Calculated properties

GaK2NaP2 (space group Ibam, No. 72) / hybrid DFT (HSE06) / computed band gap 2.16 eV
B4Ir3OsY2 (space group C2, No. 5) / DFT (r2SCAN) / shear modulus 47 GPa / Young's modulus 132 GPa
BaI4SiSr3 (space group C2/m, No. 12) / hybrid DFT (HSE06) / computed least direct gap 0.78 eV
spinel CoRh2S4 / r2SCAN linear response, mean field / mean-field Néel temperature by linear response 333 K
Fe2O3 (space group C2/m, No. 12) / DFT-PBE / volume 11.0 Å³/atom [lab value: Fe2O3 (R-3c): volume = 10.06 Å³/atom (diffraction)]
CrF6Li3 (space group P-31m, No. 162) / r2SCAN+U (remark: the magnetic order is undecided) / magnetic moment 0.30 μB/atom
BaMg4SiAs2 (space group R-3m) / r2SCAN+rVV10 / volume 24.6 Å³/atom
Rb2Sn2O3 (space group R-3m) / DD-RSH-CAM with spin-orbit coupling / computed excess of the least direct gap over the band gap by DD-RSH-CAM 0.00 eV
Cl6CrCs2Na (space group Fm-3m, No. 225) / r2SCAN+rVV10 / volume 26.6 Å³/atom
LiSmSe2 (space group Fd-3m) / DFT-PBE / formation energy -1.68 eV/atom
ClFO3Si2 (space group R3m, No. 160) / r2SCAN+rVV10 / formation energy -2.80 eV/atom
LiCoTiBr6 (space group C2) / r2SCAN+U (remark: the magnetic order is undecided) / magnetic moment 0.00 μB/atom